{"formula": "SnSi7C2", "sg": "No. 8", "case": "under biaxial strain of +1.6% in the (001) plane", "xc": "DFT (r2SCAN)", "lattice constant a [Å]": 12.18, "lattice constant b [Å]": 3.682, "lattice constant c [Å]": 8.898, "density [g/cm³]": 3.245, "mean distance to the nearest neighbour [Å]": 2.131, "shortest distance from Si to its first shell of neighbours [Å]": 1.913}
{"formula": "Mo3Ru3Ga2", "sg": "No. 160", "case": "under biaxial strain of +2% in the (0001) plane", "xc": "DFT (r2SCAN)", "lattice constant a [Å]": 4.424, "lattice constant c [Å]": 20.89, "density [g/cm³]": 10.28, "mean distance to the nearest neighbour [Å]": 2.583, "shortest distance from Mo to its first shell of neighbours [Å]": 2.540, "longest distance from Mo to its first shell of neighbours [Å]": 2.712}
{"formula": "Sc2W2BC2", "sg": "No. 1", "case": "under biaxial strain of -0.8% in the (001) plane", "xc": "DFT (r2SCAN)", "lattice constant a [Å]": 5.711, "lattice constant b [Å]": 6.329, "lattice constant c [Å]": 6.397, "density [g/cm³]": 8.850, "mean distance to the nearest neighbour [Å]": 2.139, "shortest distance from C to its first shell of neighbours [Å]": 2.022}
{"formula": "Cr6FeCoB4", "sg": "No. 38", "xc": "DFT (r2SCAN)", "lattice constant a [Å]": 4.181, "lattice constant b [Å]": 7.103, "lattice constant c [Å]": 7.234, "density [g/cm³]": 7.265, "mean distance to the nearest neighbour [Å]": 2.131, "shortest distance from B to its first shell of neighbours [Å]": 2.061}
{"formula": "BaTiP2", "sg": "P4/nmm", "xc": "DFT (PBEsol)", "lattice constant a [Å]": 4.683, "lattice constant c [Å]": 8.966, "density [g/cm³]": 4.174, "mean distance to the nearest neighbour [Å]": 2.541}
{"formula": "hcp Ru", "case": "uniaxial strain ∥ [11-20]: -0.75%", "experiment": "unstrained Ru (hcp, P63/mmc): a = 2.704, c = 4.282 Å (298 K), density = 12.37 g/cm³", "xc": "DFT (r2SCAN)", "lattice constant a [Å]": 2.708, "lattice constant c [Å]": 4.269, "density [g/cm³]": 12.44, "mean distance to the nearest neighbour [Å]": 2.642, "shortest distance from Ru to its first shell of neighbours [Å]": 2.642, "longest distance from Ru to its first shell of neighbours [Å]": 2.708}
{"formula": "C18H22N2O4", "sg": "No. 2", "experiment": "a = 7.216, b = 7.335, c = 8.845 Å (single crystal, 295 K, single-crystal X-ray diffraction, on the paper's own axes)", "xc": "HSE06+D3", "lattice constant a [Å]": 7.150, "lattice constant b [Å]": 7.232, "lattice constant c [Å]": 8.616, "density [g/cm³]": 1.369, "mean distance to the nearest neighbour [Å]": 1.120}
{"formula": "Ba4O3", "sg": "No. 166", "xc": "DFT (r2SCAN)", "lattice constant a [Å]": 3.946, "lattice constant c [Å]": 40.74, "density [g/cm³]": 5.416, "mean distance to the nearest neighbour [Å]": 2.685, "shortest distance from Ba to its first shell of neighbours [Å]": 2.636, "longest distance from Ba to its first shell of neighbours [Å]": 2.887}
{"formula": "VSb3Se8", "sg": "R-3m", "xc": "r²SCAN+D3(BJ)", "lattice constant a [Å]": 7.585, "lattice constant c [Å]": 18.47, "density [g/cm³]": 5.672, "mean distance to the nearest neighbour [Å]": 2.624}
{"formula": "In3GaAl2As6", "sg": "No. 8", "case": "under biaxial strain of +2.4% in the (001) plane", "xc": "hybrid DFT (HSE06)", "lattice constant a [Å]": 14.13, "lattice constant b [Å]": 4.255, "lattice constant c [Å]": 11.57, "density [g/cm³]": 4.854, "mean distance to the nearest neighbour [Å]": 2.522, "shortest distance from Ga to its first shell of neighbours [Å]": 2.483}
{"formula": "Au4Cu2Li3", "sg": "No. 12", "xc": "DFT (PBEsol)", "lattice constant a [Å]": 11.57, "lattice constant b [Å]": 3.938, "lattice constant c [Å]": 5.985, "density [g/cm³]": 12.01, "mean distance to the nearest neighbour [Å]": 2.610, "β of the conventional cell [°]": 108.4}
{"formula": "W4Cr9", "sg": "R-3m", "xc": "DFT (r2SCAN)", "lattice constant a [Å]": 4.721, "lattice constant c [Å]": 25.99, "density [g/cm³]": 11.95, "mean distance to the nearest neighbour [Å]": 2.449, "shortest distance from W to its first shell of neighbours [Å]": 2.687, "longest distance from W to its first shell of neighbours [Å]": 2.953}
{"formula": "Hf2RuAl3", "sg": "No. 194", "case": "uniaxial strain ∥ [11-20]: +3.6%", "xc": "DFT (r2SCAN)", "lattice constant a [Å]": 5.243, "lattice constant c [Å]": 8.381, "density [g/cm³]": 8.779, "mean distance to the nearest neighbour [Å]": 2.710, "shortest distance from Ru to its first shell of neighbours [Å]": 2.579, "longest distance from Ru to its first shell of neighbours [Å]": 2.604}
{"formula": "Ga3Al2N4Sb", "sg": "No. 8", "case": "under biaxial strain of +2% in the (001) plane", "xc": "DFT (PBEsol)", "lattice constant a [Å]": 11.35, "lattice constant b [Å]": 3.292, "lattice constant c [Å]": 8.404, "density [g/cm³]": 5.426, "mean distance to the nearest neighbour [Å]": 2.021, "shortest distance from N to its first shell of neighbours [Å]": 1.945}
{"formula": "MgHgZnTe3", "sg": "No. 44", "xc": "hybrid DFT (HSE06)", "lattice constant a [Å]": 4.507, "lattice constant b [Å]": 4.519, "lattice constant c [Å]": 19.21, "density [g/cm³]": 5.712, "mean distance to the nearest neighbour [Å]": 2.742, "shortest distance from Mg to its first shell of neighbours [Å]": 2.780}
{"formula": "PdGaF6", "sg": "No. 2", "xc": "DFT (r2SCAN)", "lattice constant a [Å]": 4.911, "lattice constant b [Å]": 4.923, "lattice constant c [Å]": 5.316, "density [g/cm³]": 4.985, "mean distance to the nearest neighbour [Å]": 1.905}